Computed values

tetragonal CuBiO<sub>2</sub> (copper bismuth oxide) (space group #99) was studied in PBEsol, where its average volume per atom equals 14 Å³ per atom.
Within PBE, trigonal ordered Mg<sub>0.25</sub>Zn<sub>0.75</sub>O (space group #156) (+0.5% isotropic strain within the (0001) plane) (remark: doubtful) is found to have a mean electronic dielectric constant ε<sub>∞</sub> of 4.443.
Within PBEsol, tetragonal Fe-Co-Pt compound Fe<sub>3</sub>Co<sub>2</sub>Pt (space group #123) is found to have an average volume per atom of 12 Å³ per atom.
Within PW91, tetragonal Co-Ni-Al compound CoNiAl<sub>2</sub> (space group #123) is found to have a DOS near E<sub>F</sub> (about ±0.2 eV) of 0.461 states/eV per atom, a mean Fermi speed of 4.899 10⁵ m/s, a near-E<sub>F</sub> spin polarization of 19.92 % and a largest on-site spin moment of 0.527 Bohr magnetons.
trigonal NbSi<sub>5</sub>C<sub>6</sub> (space group #156) (-0.8% isotropic strain within the (0001) plane) was studied in PBE, where its DOS near E<sub>F</sub> (about ±0.4 eV) equals 0.199 states/eV per atom.
Within rev-vdW-DF2, Pb2HgI6 (space group P3m1) is found to have an average electron effective mass of 0.79 m0.
galena (PbS) (space group #225) was studied in PBE, where its calculated band gap equals 0.5 eV. In experiments on it, the band gap is 0.41 eV (powder, diffuse reflectance).
A freestanding sheet of ordered GaTe<sub>0.5</sub>Se<sub>0.5</sub> was studied in r2SCAN+D3(BJ) (remark: doubtful), where its conduction band minimum below the vacuum level equals 3.6 eV.
Within PBE, In2NAs (space group R3m) (+0.5% biaxial strain in the (11-20) plane) is found to have an average volume per atom of 22 Å³ per atom.
Within r²SCAN, orthorhombic FeZn<sub>3</sub>O<sub>4</sub> (iron zinc oxide) (space group #31) is found to have a calculated gap between occupied and unoccupied bands at the sampled k-points (may overestimate the band gap, reported as 0 below 0.1 eV) of 0.00 eV.
tetragonal Co-Cu-Al compound CoCuAl<sub>2</sub> (space group #123) was studied in PBE, where its mass per unit volume equals 5.900 g/cm³, its average distance from each atom to its closest neighbor equals 2.527 Å, its a equals 4.137 Å, its c lattice constant equals 2.902 Å and its Cu-site bond length averaged over the 8 nearest neighbours equals 2.527 Å.
Within HSE06, CdZnAsI (space group R3m) (-3% biaxial strain in the (0001) plane) is found to have a calculated lowest direct bandgap of 0.386 eV.
tetragonal ordered Hf<sub>0.75</sub>Zr<sub>0.25</sub>O<sub>2</sub> (space group #115) was studied in r²SCAN, where its average volume per atom equals 11 Å³ per atom.
Within LDA, orthorhombic ordered PtGe<sub>0.5</sub>Si<sub>0.5</sub> (space group #31) (+3.6% shear, axes [001] and [100]) is found to have a DOS near E<sub>F</sub> (about ±0.2 eV) of 0.244 states/eV per atom.
Within PBEsol, cubic CsPbBr3 (space group Pm-3m) (+5.4% shear strain between [001] and [110]) is found to have a calculated lowest direct bandgap of 1.364 eV.
Within PBE, cubic V-Rh-Co-Ga compound V<sub>6</sub>RhCo<sub>6</sub>Ga<sub>16</sub> (space group #225) is found to have a magnetic moment per atom of 0.0 μB/atom.